First-principles data

Within r2SCAN, rock-salt indium phosphide [Fm-3m] is found to have a volume of 21 Å³/atom. Experimentally, InP (F-43m) has a volume of 25.41 Å³/atom (diffraction).

Na2HgSnCl6 [R3] was studied in r2SCAN, where its formation energy equals -1.4 eV/atom.

BiF$_{6}$Sb [Amm2] was studied in PBEsol, where its electron effective mass equals 0.95 m_e.

Within PET-MAD-S 1.6 (machine-learned potential), MgCdCu [P4/nmm] is found to have a lowest optical phonon at the zone centre (negative if imaginary) of 68.70 cm⁻¹.

Within HSE06, ordered In$_{0.8}$Ga$_{0.2}$As$_{0.8}$Sb$_{0.2}$ [I-4m2] (+1.5% biaxial strain in the (001) plane, other dimensions held) is found to have an energy relative to the unstrained cell of 4.882 meV/atom and a mean in-plane stress, positive in tension of 1.770 GPa.

CuTa$_{2}$W$_{2}$ [I4/mmm] was studied in HSE06, where its calculated band gap equals 0.0 eV.

TaRu3Ge2 [P4/mmm] (+0.8% uniaxial strain along [001]) was studied in PBEsol, where its lowest optical phonon at the zone centre (negative if imaginary) equals 83.51 cm⁻¹.

AlO [Immm] was studied in DSH, where its calculated band gap equals 3.4 eV.

MgPZr$_{3}$ [Pm-3m] was studied in MS2, where its density of states within about 0.2 eV of the Fermi level equals 0.640 states/eV per atom.

Within CAM-B3LYP+SOC, BiLi$_{2}$LuTe$_{4}$ [P2/m] is found to have a calculated band gap of 3.3 eV.

Ge$_{2}$Rh [Fm-3m] was studied in PBEsol (remark: without LO-TO splitting), where its highest zone-center phonon equals 187 cm-1.

Within PBEsol, ZnO [P3m1] (+1.2% biaxial strain in the (0001) plane) is found to have an energy relative to the unstrained cell of 2.451 meV/atom and a mean in-plane stress, positive in tension of 2.774 GPa.

Within vdW-DF3-opt2, IrMo$_{2}$Nb [Ama2] is found to have a density of states within about 0.2 eV of the Fermi level of 1.078 states/eV per atom.

Cu$_{4}$Ga$_{2}$Y [I4/mmm] was studied in LDA, where its density of states within about 0.2 eV of the Fermi level equals 0.342 states/eV per atom.

Ge$_{3}$LaRh [I4mm] was studied in optB88-vdW, where its volume equals 21 Å³/atom.

Within LDA, CdCuSi [F-43m] is found to have a lowest optical phonon at the zone centre (negative if imaginary) of 112.2 cm⁻¹.